mu-YBO3 (C2/c): theory against experiment

Bulk modulus: calculated: r2SCAN 123 GPa | experiment: 164 GPa (monoclinic pseudo-vaterite, high-pressure powder XRD)